{"compound": "SrZn2Sb2", "space_group": "#115", "method": "PBE", "crystallographic density Dx [g/cm^3]": 5.527, "average nearest-neighbor distance [Å]": 2.871, "unit-cell edge length a [Å]": 4.099, "cell parameter along the c axis [Å]": 8.262, "average nearest-neighbor distance at the 5-coordinate Zn site [Å]": 2.898}
{"compound": "Ag6PbO5", "space_group": "#107", "method": "PBE", "crystallographic density Dx [g/cm^3]": 7.780, "average nearest-neighbor distance [Å]": 2.240, "unit-cell edge length a [Å]": 7.683, "cell parameter along the c axis [Å]": 6.756, "mean radius of the first coordination shell around the silver site [Å]": 2.538}
{"compound": "LiAgZn2", "space_group": "#225", "method": "PBEsol", "crystallographic density Dx [g/cm^3]": 7.053, "average nearest-neighbor distance [Å]": 2.658, "unit-cell edge length a [Å]": 6.138, "average nearest-neighbor distance at the 8-coordinate Li site [Å]": 2.658}
{"compound": "Fe3GaN", "space_group": "#221", "method": "PBEsol", "crystallographic density Dx [g/cm^3]": 8.357, "average nearest-neighbor distance [Å]": 1.994, "unit-cell edge length a [Å]": 3.682, "average nearest-neighbor distance at the 2-coordinate Fe site [Å]": 1.841, "observed": "a = 3.797 Å (powder, X-ray diffraction)"}
{"compound": "ZrSiC2", "space_group": "P4/mmm", "method": "PBEsol", "crystallographic density Dx [g/cm^3]": 5.339, "average nearest-neighbor distance [Å]": 2.225, "unit-cell edge length a [Å]": 3.146, "cell parameter along the c axis [Å]": 4.503, "average nearest-neighbor distance at the 6-coordinate Si site [Å]": 2.234}
{"compound": "SnSi2", "space_group": "Imma", "method": "PBEsol", "crystallographic density Dx [g/cm^3]": 3.990, "average nearest-neighbor distance [Å]": 2.452, "unit-cell edge length a [Å]": 4.046, "b [Å]": 4.108, "cell parameter along the c axis [Å]": 17.51, "average nearest-neighbor distance at the 4-coordinate Sn site [Å]": 2.653}
{"compound": "ordered In0.75Ga0.25P", "space_group": "#65", "method": "PBEsol", "crystallographic density Dx [g/cm^3]": 5.761, "average nearest-neighbor distance [Å]": 2.643, "unit-cell edge length a [Å]": 7.635, "b [Å]": 10.75, "cell parameter along the c axis [Å]": 3.778, "average nearest-neighbor distance at the 6-coordinate P site [Å]": 2.688}
{"compound": "WO3", "space_group": "Pm-3m", "system": "-2% biaxial strain in the (001) plane", "method": "PBE", "crystallographic density Dx [g/cm^3]": 7.091, "average nearest-neighbor distance [Å]": 1.890, "shortest W–neighbor distance in the first coordination shell [Å]": 1.879, "maximum distance from W to its first-shell neighbors [Å]": 1.923, "strain perpendicular to the (001) plane [%]": 0.293, "observed": "unstrained WO3 (monoclinic, P21/c): density = 7.2 g/cm³"}